## rhombohedral Ga1 Ge1 Zn2 (R3m, No. 160), lattice parameters set to GaAl2Ge values
TM results
electronic DOS in a window of about ±0.2 eV centered on the Fermi energy: 0.402 states/eV per atom
⟨v_F⟩: 10.60 10⁵ m/s

## rhombohedral Bi1 Se3 Sn1 (R-3, No. 148)
BEEF-vdW results
modulus of rigidity (Hill average): 7.85 GPa
E_VRH: 19.83 GPa
C11: 54.65 GPa
C12: 17.11 GPa
C13: 4.54 GPa

## Ti2NbAl5 (Pmm2)
r²SCAN results
calculated VBM–CBM gap: 0.00 eV

## w-aluminum nitride, -3.6% biaxial strain parallel to (10-10), zero out-of-plane strain
PBEsol+D3(BJ) results
calculated VBM–CBM gap: 4.71 eV
measured: unstrained AlN (hexagonal, P63mc): band gap 6.28 eV (0 K)

## Cd3Zn5S8 (P3m1)
GGA-PBEsol results
C13: 46.59 GPa
C33: 130.6 GPa
C44: 21.44 GPa
ν_VRH: 0.336
longitudinal sound velocity v_l (polycrystalline): 4.805 km/s
polycrystalline transverse sound velocity: 2.387 km/s

## chalcopyrite zinc silicon nitride
GGA-PBEsol results
formation energy per atom: -0.93 eV/atom

## orthorhombic Al1 B1 Ga3 P5 (Imm2, No. 44), lattice parameters set to Ga3AlBAs5 values
HSE results
calculated direct band gap: 1.644 eV

## orthorhombic Ca2 O4 Pt1 (Cmmm, No. 65)
GGA-PBEsol results
polycrystalline transverse sound velocity: 3.021 km/s
Debye temperature from elastic constants: 414.1 K

## rutile tin dioxide (P42/mnm, No. 136), +1.5% biaxial strain parallel to (100), zero out-of-plane strain
HSE results
calculated direct band gap: 2.547 eV
energy difference ΔE with respect to the unstrained lattice: 8.356 meV per atom
average in-plane stress (σ_xx + σ_yy)/2 (tensile > 0): 7.188 GPa
measured: unstrained SnO2 (tetragonal, P42/mnm): band gap 3.6 eV

## YZn2Ga2 (I4/mmm), at 1.5 GPa
GGA-PBEsol results
calculated VBM–CBM gap: 0.00 eV

## BaMgNa2V2O8 (P-3)
PET-OMAD-S (machine-learned potential) results
remark: without LO-TO splitting
highest phonon wavenumber at q = 0 (without LO–TO splitting): 894 cm-1

## 2H-copper aluminum oxide, under an applied pressure of 8 GPa
r²SCAN results
frequency of the lowest Γ-point optical mode (negative values denote imaginary frequencies): 71.17 cm-1
Tr(κ_L)/3 at 300 K: 85.31 W m⁻¹ K⁻¹
phonon thermal conductivity perpendicular to the c-axis at 300 K: 80.26 W m⁻¹ K⁻¹
κ_L along the c axis at 300 K: 95.41 W m⁻¹ K⁻¹
average lattice thermal conductivity of the isotopically pure crystal at 300 K: 86.77 W m⁻¹ K⁻¹
measured: CuAlO2 (delafossite, R-3m) at ambient pressure: thermal conductivity 3.5 W/(m K) (298 K), thermal conductivity 3.5 W/(m K) (298 K, bulk material)

## tetragonal Hf3 In1 Zn2 (P4/mmm, No. 123), uniaxial strain ε = -0.5% along [001]
rSCAN results
electronic DOS in a window of about ±0.2 eV centered on the Fermi energy: 0.741 states/eV per atom

## tetragonal Al2 Co3 In1 (P4/mmm, No. 123)
GGA-PBEsol results
compression modulus: 177 GPa

## fluorite cadmium fluoride
PET-OMat-S+D3(BJ) (machine-learned potential) results
Tr(κ_L)/3 at 300 K: 3.524 W m⁻¹ K⁻¹
average lattice thermal conductivity of the isotopically pure crystal at 300 K: 3.531 W m⁻¹ K⁻¹
measured: thermal conductivity 4.4 W/(m K) (300 K, steady-state longitudinal heat flow)

## Cs2KRbO4Cl2 (Cm)
BEEF-vdW results
formation energy per atom: -1.36 eV/atom

## orthorhombic Ir2 Pd3 Ru1 Zn6 (Cmmm, No. 65)
r²SCAN results
atomic volume: 13.7 Å³ per atom

## Ba4Si3GeO12 (P1)
r²SCAN results
formation energy per atom: -3.04 eV/atom

## monoclinic In1 La1 Li2 Te4 (P2/m, No. 10)
PET-MAD-S 1.6 (machine-learned potential) results
compression modulus: 33 GPa

## hexagonal Fe1 Ga2 Si1 (P63/mmc, No. 194), -3.6% biaxial strain parallel to (0001), zero out-of-plane strain
HISS results
electronic DOS in a window of about ±0.2 eV centered on the Fermi energy: 0.233 states/eV per atom
energy difference ΔE with respect to the unstrained lattice: 58.61 meV per atom
average in-plane stress (σ_xx + σ_yy)/2 (tensile > 0): -22.05 GPa

## NaBrF2 (P63/mmc), at 16 GPa
G0W0+BSE results
binding energy E_bind of the lowest momentum-direct exciton: 1.513 eV
BSE refractive index at 589 nm: 1.633

## orthorhombic Al4 Ni1 Pt1 (Cmmm, No. 65)
GGA-PBEsol results
formation energy per atom: -0.50 eV/atom

## tetragonal Al1 As1 Bi1 In1 (P-4m2, No. 115), lattice parameters set to InAlAsSb values
HLE17 results
calculated VBM–CBM gap: 0.00 eV

## orthorhombic Co1 Ru5 Ta1 W1 (Immm, No. 71)
DFT-LDA results
atomic volume: 13.5 Å³ per atom

## Zn4S2SeTe (R3m)
PET-MAD-S 1.6 (machine-learned potential) results
C44: 27.52 GPa
ν_VRH: 0.288
longitudinal sound velocity v_l (polycrystalline): 4.585 km/s
polycrystalline transverse sound velocity: 2.502 km/s
Debye temperature from elastic constants: 294.4 K

## monoclinic La2 Mg1 O6 Ti1 (C2/m, No. 12), uniaxial strain ε = +1.2% along [001]
HSE06+BSE results
remark: doubtful
binding energy E_bind of the lowest momentum-direct exciton: 0.765 eV
first bright exciton energy E_X: 4.385 eV
BSE refractive index at 589 nm: 2.281

## orthorhombic Cd1 Se2 Te1 Zn2 (Cmc21, No. 36)
GGA-PBEsol results
calculated VBM–CBM gap: 0.94 eV

## trigonal Al1 Ba1 O8 Sb2 (P-3m1, No. 164)
HSE results
formation energy per atom: -1.61 eV/atom

## ScAuO2 (P63/mmc), +1% biaxial strain in the (0001) plane
LAK results
calculated VBM–CBM gap: 2.55 eV

## hexagonal Nb3 Ta4 (P6/mmm, No. 191), under biaxial strain of -3.6% in the (0001) plane
HSE results
frequency of the lowest Γ-point optical mode (negative values denote imaginary frequencies): 98.38 cm-1

## tetragonal As2 Mg2 Na1 Rb1 (P4mm, No. 99)
PET-OMat-S (machine-learned potential) results
modulus of rigidity (Hill average): 11.77 GPa
E_VRH: 28.62 GPa
C11: 61.33 GPa
C12: 6.23 GPa
C13: 11.56 GPa
C33: 12.03 GPa

## orthorhombic As1 Cs1 Li4 Na1 P1 (Pmm2, No. 25)
r²SCAN results
frequency of the lowest Γ-point optical mode (negative values denote imaginary frequencies): 56.59 cm-1